{"formula": "ordered In0.5Ga1.5O3", "sg": "R3", "case": "+1.5% (0001) biaxial strain", "xc": "WC", "calculated min. direct gap [eV]": 2.299, "lab value": "In0.5Ga1.5O3 (alloy, monoclinic beta-Ga2O3 type (dominant), C2/m): band gap 4.55 eV (film)"}
{"formula": "zinc germanium nitride", "sg": "P3m1", "xc": "GGA-PBEsol", "ΔE (vs. Pna21 phase) [meV per atom]": 192.8}
{"formula": "RbYAl8", "sg": "C2/m", "xc": "DFT-LDA", "unit cell dimension a [Å]": 11.98, "b lattice parameter [Å]": 4.350, "c [Å]": 8.549, "crystal density [g cm⁻³]": 3.124, "avg. NN distance r_NN [Å]": 2.713, "angle between the a and c axes of the conventional cell [deg]": 111.3}
{"formula": "rock-salt ScP", "sg": "Fm-3m", "case": "at 4 GPa", "xc": "GGA-PBEsol", "density of states N(E) averaged over approximately E_F ± 0.2 eV [states/eV per atom]": 0.132}
{"formula": "WMoSiN", "sg": "Pmm2", "case": "+3% [010] uniaxial strain", "xc": "GGA-PBE", "density of states N(E) averaged over approximately E_F ± 0.2 eV [states/eV per atom]": 0.401, "average Fermi velocity [10⁵ m/s]": 3.889, "E(ε) − E(0) [meV per atom]": 9.257, "tension-positive uniaxial stress [GPa]": 7.657}
{"formula": "ordered Sn0.625Ge0.375O", "sg": "Imm2", "case": "+0.75% (001) biaxial strain", "xc": "HSE06@PBE", "calculated bandgap energy [eV]": 0.9}
{"formula": "La3Sc3Tl2C2", "sg": "P-4m2", "xc": "GGA-PBEsol", "unit cell dimension a [Å]": 4.805, "c [Å]": 9.822, "crystal density [g cm⁻³]": 7.208, "avg. NN distance r_NN [Å]": 2.555}
{"formula": "ordered GaSe0.5S0.5", "sg": "R3m", "xc": "PBE+D3(BJ)", "remark": "without LO-TO splitting", "ω_max(Γ) [1/cm]": 332, "lab value": "GaSe0.5S0.5 (alloy, layered hexagonal, P63/mmc): highest zone-centre phonon 340 cm⁻¹ (Raman spectroscopy)"}
{"formula": "hollandite-type RbRu4O8", "case": "+1.2% (001) biaxial strain", "xc": "GGA-PBE", "density of states N(E) averaged over approximately E_F ± 0.4 eV [states/eV per atom]": 0.662}
{"formula": "Ca2NbSnO6", "sg": "Pmm2", "xc": "SevenNet-l3i5 (machine-learned potential)", "atomic volume [Å3/atom]": 14}
{"formula": "PbBi2TiO6", "sg": "R3", "xc": "GGA-PBEsol", "Debye temperature derived from elastic moduli [K]": 196.2}
{"formula": "NbWS2Te2", "sg": "P-6m2", "xc": "SCAN", "remark": "doubtful: it includes the strain energy of another functional's geometry", "formation enthalpy [eV per atom]": -0.6}
{"formula": "LaYV2O8", "sg": "I-4m2", "case": "+2.25% shear strain between [110] and [001]", "xc": "optB88-vdW", "calculated bandgap energy [eV]": 2.9}
{"formula": "Al3PAs2", "sg": "Imm2", "xc": "r²SCAN", "remark": "doubtful", "effective mass of electrons [m₀]": 0.32}
{"formula": "W2AuAl5", "sg": "P4/mmm", "case": "at 10 GPa", "xc": "GGA-PBE", "ΔV/V_0 [%]": -5.558}
{"formula": "Hf2TiS6", "case": "sheet, +1% biaxial strain in its plane", "xc": "HSE", "ionisation energy [eV]": 6.7}